formula  symmetry  case  method  remark  result  experimental value
Ca2Co2Cu  #71  two-up, one-down spin sequence  PBEsol  -  mean nearest-neighbor separation 2.575 Å  -
Hf4Mn2Fe3Co3  #12  -  PBEsol  doubtful  net magnetization 0.60 Bohr magnetons per atom  -
Co2Ag2Ru3  #8  -  HSEsol  doubtful: it relaxed to a cell whose proportions differ from the given one's by over 8%  V/N 14.0 Å³ per atom  -
Pd10CdGaAs2  #47  under biaxial strain of -0.5% in the (100) plane  r2SCAN  -  V/N 15.8 Å³ per atom  -
ScInAl2O6  #164  -  LDA  -  hole effective mass (harmonic mean over directions) 1.583 m_e  -
Fe5Co2Ni  #139  under biaxial strain of +1% in the (001) plane  PBEsol  -  N(E) within ~0.2 eV of EF 0.886 states/eV per atom; spin polarisation of the electronic states near the Fermi level -63.79 %; largest atomic spin magnetic moment 2.657 Bohr magnetons; strain energy 1.397 meV per atom; average in-plane normal stress (+ tensile, − compressive) 2.247 GPa  -
C16H11IO  #1  -  r2SCAN+D3(BJ)  doubtful  average electron effective mass 5.01 m_e  -
PtNiCu2Al6  P3m1  -0.5% biaxial strain in the (0001) plane  EAM (force field)  -  V/N 15.8 Å³ per atom  -
CdBr2  -  atomically thin sheet, +2% in-plane uniaxial strain perpendicular to the shortest lattice vector  PBEsol  -  lowest zone-center optical phonon frequency (negative if imaginary) 74.26 cm⁻¹  -
TiB  #141  -  optPBE-vdW  -  N(E) within ~0.2 eV of EF 0.571 states/eV per atom  -
Mg2VO3  #71  uniaxial [010] strain of +2%  TASK  -  largest atomic spin magnetic moment 2.667 Bohr magnetons  -
Hf2Pt3Mn3  #47  -  r2SCAN  -  ρ 14.60 g/cm3; mean nearest-neighbor separation 2.797 Å; unit-cell parameter a 3.997 Å; unit cell dimension b 4.013 Å; unit cell dimension c 7.849 Å; average of the 12 shortest interatomic distances from the Mn site 2.814 Å  -
MgCdO2  #59  -  revTPSS  doubtful: it includes the strain energy of another functional's geometry  formation energy per atom -1.86 eV atom⁻¹  -
Ba5AuZn4  #123  -  PET-MAD-S 1.6 (machine-learned potential)  without LO-TO splitting  highest-frequency Γ mode without LO–TO splitting 111 cm⁻¹  -
Gd3SbO3  C2/m  at 10 GPa  HSE06  not the ground state  calculated E_gap 0.96 eV  -
CsRbPtH4  #119  -  PET-OMAD-S (machine-learned potential)  -  V/N 21.7 Å³ per atom  -
Ca3MgS4  Cmmm  -  MACE-MPA-0 (machine-learned potential)  -  formation energy per atom -1.95 eV atom⁻¹  -
BiO2  #15  under biaxial strain of +3% in the (100) plane  HSE06  -  unit-cell parameter a 12.28 Å; unit cell dimension b 5.273 Å; unit cell dimension c 5.867 Å; ρ 8.631 g/cm3; mean nearest-neighbor separation 2.106 Å; shortest center-to-vertex distance in the Bi coordination polyhedron 2.083 Å  BiO2 (C2/c): a = 12.367, b = 5.118, c = 5.567 Å (powder diffraction, on the paper's own axes)
A15 Cr3Ge  -  -  HSE06  -  calculated E_gap 0.00 eV  band gap 0 eV (A15, a metal, no gap)
ZrScTi2V2Ru2  #115  -  r2SCAN  -  V/N 16.5 Å³ per atom  -
MnPtSe4  #12  -  rev-vdW-DF2  -  V/N 20.4 Å³ per atom  -
NaSrHfNbO6  #216  (001) plane strained biaxially by +3%, remaining dimensions unchanged  r2SCAN  doubtful  hole effective mass (harmonic mean over directions) 1.531 m_e  -
Ta3W2CN4  #156  -  SG4  -  N(E) within ~0.2 eV of EF 0.233 states/eV per atom  -
Li4NCl  #166  under biaxial strain of -1.5% in the (10-10) plane  PET-OMat-S+D3(BJ) (machine-learned potential)  -  V/N 11.5 Å³ per atom  -